## rhombohedral lanthanum gallate in R3̄c, #167, Cr substituting for Ga (Cr_Ga), 1 in 8
MS-PBEl results
total magnetization of the cell: 2.998 μB
highest spin moment of any atom: 2.768 μB

## BaAgBiTe₃ in P2₁/m, #11
PBEsol results
softest optical mode frequency at q = 0 (negative if unstable): 23.80 cm-1

## MgIrZn, (110) thin film, about 9 Å thick
HISS+SOC results
work function Φ: 4.4 eV

## LaLuO₃ (lanthanum lutetium oxide) in P3m1, #156, (112̄0) facet, 5.6 Å film
SCAN results
ionization potential: 4.2 eV

## DyNbO₄ (dysprosium niobate) in C2/c, #15, (010) facet, 10.9 Å film
PBEsol results
computed band gap: 0.0 eV
experimental value: bulk DyNbO4 (monoclinic fergusonite, C2/c): band gap = 4.93 eV (powder, UV-vis diffuse reflectance)

## wolframite-type magnesium molybdate in P2/c, #13, Ca substituting for Mg (Ca_Mg), 1 in 4
r2SCAN results
a-axis length: 4.791 Å
lattice parameter b: 5.746 Å
c-axis length: 4.963 Å
⟨d⟩ from the doped site to its 6 NNs: 2.276 Å
relative change in volume per atom: 4.830 %

## TaMoSi₂C₄ in P3m1, #156
rev-vdW-DF2 results
electronic density of states near the Fermi level (within about 0.2 eV): 0.410 states/eV per atom

## NbS (niobium monosulfide) in P3̄m1, #164, Cd substituting for Nb (Cd_Nb), 1 in 18
r²SCAN+SOC results
electronic density of states near the Fermi level (within about 0.4 eV): 0.551 states/eV per atom

## MgSc₂Pd₄Sn(112̄0) surface in R3̄m, #166, 11.4 Å film
HISS results
computed band gap: 0.0 eV

## MnGe4Se5 in I4
PBEsol+DMFT results
computed band gap: 0.7 eV

## BiSb₃Se₄Cl₄ in Cm, #8
LDA results
hole effective mass mh* harmonically averaged over directions: 0.694 m_0
mixing enthalpy with respect to P21/m SbSeCl and P21/m BiSeCl: -0.246 meV atom⁻¹

## Pt₂Au, (0001) thin film, about 14 Å thick ({111} on the underlying cubic axes), with Ni for the outermost Pt
HLE17 results
work function Φ: 5.2 eV

## SrMg2F6 in P-31m, (11-20) surface, 7.9 Å film
HSEsol results
computed band gap: 8.1 eV

## Mg4Co in C2/c, (001) surface, 3.9 Å film
r2SCAN results
net magnetization: 0.3 μB/atom

## Mg₃PtPd₂(110) surface in P4/mmm, #123, 12.7 Å film
r2SCAN results
computed band gap: 0.0 eV

## TiMo₂Al₈ in Cm, #8, W substituting for Mo (W_Mo) (next to 12 Al), 1 in 10
PBEsol results
electronic density of states near the Fermi level (within about 0.4 eV): 0.449 states/eV per atom